First-principles data

Al4SnSiS2 (I-4)
functional: r²SCAN-L
cell volume per atom: 23.0 Å^3/atom

Sn3Ge4C (P3m1), -1% uniaxial strain along [0001]
functional: PET-OMAD-S (machine-learned potential)
cell volume per atom: 23.6 Å^3/atom

CdPbGeO4 (Pmc21)
functional: r2SCAN
minimum optical phonon frequency ω_min at the Γ point (imaginary modes negative): 62.84 1/cm

Ni4MgSb (C2/m)
functional: MACE-MPA-0 (machine-learned potential)
remark: doubtful
minimum optical phonon frequency ω_min at the Γ point (imaginary modes negative): -60.32 1/cm

Ba6ZrSe5O3 (Fmm2)
functional: PBEsol
remark: without LO-TO splitting
highest optical phonon frequency at Γ: 603 1/cm

ZnHfO3 (R3c), +0.75% uniaxial strain along [1-100]
functional: CHGNet 0.3.0 (machine-learned potential)
cell volume per atom: 11.8 Å^3/atom

NaHSe (P21/m)
functional: r²SCAN+D3(BJ)
static dielectric constant ε0: 7.3

Mg2Sn4BiAs3 (Cm)
functional: LDA
N(E) within ~0.4 eV of EF: 0.320 states/eV per atom

AgGaSe2 (P42/m)
functional: LDA
cell volume per atom: 27.1 Å^3/atom
expt.: AgGaSe2 (I-42d): volume = 24.42 Å³/atom (diffraction)

PNO (I212121), +0.8% uniaxial strain along [100]
functional: PBEsol
cell volume per atom: 12.7 Å^3/atom

B-type Y2O3
functional: DD-RSH-CAM
theoretical direct band gap: 7.281 eV
expt.: Y2O3 (bixbyite, Ia-3): band gap = 5.5 eV

Pb3CdTe4 (P4/mmm)
functional: PET-MAD-S 1.6 (machine-learned potential)
heat of formation: -0.48 eV atom⁻¹

InNiSn (F-43m)
functional: HSEsol
minimum optical phonon frequency ω_min at the Γ point (imaginary modes negative): 146.6 1/cm

GaAl4N2As3 (R3m), +1.5% biaxial strain in the (0001) plane, other dimensions held
functional: HSE06
theoretical electronic band gap: 0.00 eV

TiVGe4 (F222)
functional: PET-OMAD-S (machine-learned potential)
remark: without LO-TO splitting
highest optical phonon frequency at Γ: 331 1/cm

ZrTe2S (P21/m)
functional: HSE06+D3(BJ)
heat of formation: -1.08 eV atom⁻¹